| formula | space group | case | method | remark | result | experimental value |
|---|---|---|---|---|---|---|
| Ba3ZrTi2O9 | Amm2 | +0.5% biaxial strain in the (001) plane | rigid-ion Morse (force field) | - | volume 13.6 Å3/atom | - |
| Ir2LaAsSi | I4mm | - | PBEsol | - | electronic DOS in a window of about ±0.2 eV centered on the Fermi energy 0.369 states/eV per atom; VRH shear modulus G 94.27 GPa; Young's modulus (Voigt–Reuss–Hill average) 236.3 GPa; C11 296.5 GPa; C12 117.4 GPa; C13 98.23 GPa | - |
| Fe2Rh8Zn2SnPb3 | I4/mmm | -1.6% uniaxial strain along [001] | r2SCAN | - | volume 15.5 Å3/atom | - |
| PtAsS | P213 | - | LAK | - | formation energy per atom -0.46 eV per atom | - |
| WGe | P4/nmm | - | RPA@r2SCAN | - | formation energy per atom 0.06 eV per atom | - |
| AgLi2F3 | P-3m1 | at a pressure of 1.5 GPa | LDA | - | E_onset (α = 10 μm⁻¹) 3.671 eV; reflectance at 589 nm 9.717 %; 589 nm refractive index 1.906; imaginary refractive index (589 nm) 0.001; 193 nm refractive index 1.347; imaginary refractive index (193 nm) 0.545 | - |
| MnSn2Se3S3 | Cm | - | r2SCAN+rVV10 | - | a-axis lattice constant 13.60 Å; cell length b 3.666 Å; c-axis lattice parameter 8.762 Å; volumetric mass density 4.945 g/cm^3; mean nearest-neighbour distance 2.519 Å; lattice angle β of the conventional cell 105.9 degrees | - |
| MoNiF6 | R-3 | -1.2% [0001] uniaxial strain | PBEsol | - | magnetic moment 0.00 Bohr magnetons per atom | - |
| C10H8Br2Cl2N2Pd | P-1 | at a pressure of 1 GPa | HSE06+D3(BJ) | without LO-TO splitting | highest phonon wavenumber at q = 0 (without LO–TO splitting) 3257 cm-1 | - |
| fcc Ar | - | at a pressure of 2 GPa | LDA | - | CBM effective mass 0.46 m0 | Ar (solid, Fm-3m) at ambient pressure: electron mass 0.45 m_e (from Wannier series of methyl iodide impurity, impurity absorption spectra) |
| YLaO3 | Imma | biaxial ε_∥ = -2%, (100) plane | HSE06 | - | volume 15.0 Å3/atom | - |
| MgSrGe4 | P6/mmm | - | PBEsol | - | calculated energy band gap 0.00 eV | - |
| Co2Ga3 | P-3m1 | - | PBEsol | - | volume 13.5 Å3/atom | - |
| FeAg2GeSe4 | Pmn21 | - | BLYP | not the ground state | largest single-site spin moment (m_max) 3.280 μB | - |
| Ag2CaS4 | I41/a | - | PBEsol | - | volume 20.5 Å3/atom | - |
| Sn3MnO8 | R-3m | in the unit cell of MnPt3O8 | HSE06 | - | E_onset (α = 10 μm⁻¹) 4.146 eV; reflectance at 589 nm 13.90 %; 589 nm refractive index 2.189; imaginary refractive index (589 nm) 0.000; 193 nm refractive index 2.139; imaginary refractive index (193 nm) 0.894 | - |
| C14 Cr2Ti | P63/mmc | biaxial ε_∥ = -2.25%, (10-10) plane | HSE06 | - | electronic DOS in a window of about ±0.4 eV centered on the Fermi energy 0.433 states/eV per atom; energy difference ΔE with respect to the unstrained lattice 15.59 meV per atom; mean in-plane stress σ_∥ (positive = tensile) -8.831 GPa | - |
| Mg8SeTe7 | Fmm2 | biaxial ε_∥ = +1.5%, (100) plane | HSE06 | - | CBM effective mass 0.19 m0 | - |
| CoFe2LaC | P4/mmm | - | PBEsol | - | formation energy per atom 0.07 eV per atom | - |
| NiAs-type ZrTe | - | - | rMS-RPBEl | - | volume 23.7 Å3/atom | volume 22.75 Å³/atom (diffraction) |
| BiOF | P3m1 | - | LDA | - | calculated minimum direct band gap 2.518 eV | BiOF (P4/nmm): band gap 3.4 eV |
| Pb2PtLa | P4/nmm | - | SevenNet-0 (machine-learned potential) | doubtful: it relaxed to a cell whose proportions differ from the given one's by over 8% | VRH shear modulus G 10.51 GPa; Young's modulus (Voigt–Reuss–Hill average) 29.89 GPa; Poisson's ratio ν_H in the Hill approximation 0.422; aggregate compressional wave velocity V_P 2.631 km s⁻¹; speed of sound (shear waves, polycrystal) 0.964 km s⁻¹; Debye temperature (elastic) 108.0 K | - |
| RuGa2Al6 | P-62m | - | HSE03+SOC | - | volume 16.0 Å3/atom | - |
| GaScYN3 | Imm2 | - | PBEsol | - | hole effective mass (harmonic mean over directions) 0.564 m0 | - |
| Pt5NiZn4 | P4/mmm | - | AM05 | doubtful: it includes the strain energy of another functional's geometry | formation energy per atom -0.53 eV per atom | - |
| Mo2TiS2Se4 | P3m1 | - | GFN1-xTB (tight binding) | doubtful: it relaxed to a cell whose proportions differ from the given one's by over 8% | calculated energy band gap 0.00 eV | - |
| ZnSr2BaTe4 | P2/m | - | optB88-vdW | - | hole effective mass (harmonic mean over directions) 0.273 m0 | - |
| WAs | P4/nmm | in the unit cell of WSi | MACE-MPA-0 (machine-learned potential) | - | C44 189.8 GPa; Poisson's ratio ν_H in the Hill approximation 0.321; aggregate compressional wave velocity V_P 6.905 km s⁻¹; speed of sound (shear waves, polycrystal) 3.546 km s⁻¹; Debye temperature (elastic) 488.3 K | - |
| Cu3Ni4Co | P2/m | biaxial ε_∥ = -1%, (001) plane | r2SCAN | - | calculated energy band gap 0.00 eV | - |
| SrPdNiSi5 | Imm2 | - | r2SCAN | - | volumetric mass density 4.932 g/cm^3; mean nearest-neighbour distance 2.412 Å; a-axis lattice constant 4.288 Å; cell length b 6.535 Å; c-axis lattice parameter 9.447 Å; average first-shell bond length around the Si site 2.615 Å | - |
| Ga4InAsPSb3 | P1 | - | MACE-MPA-0 (machine-learned potential) | - | Debye temperature (elastic) 244.1 K | - |
| NaVS2 | R3m | +2% uniaxial strain along [11-20] | PBEsol | not the ground state | magnetic moment 0.50 Bohr magnetons per atom | - |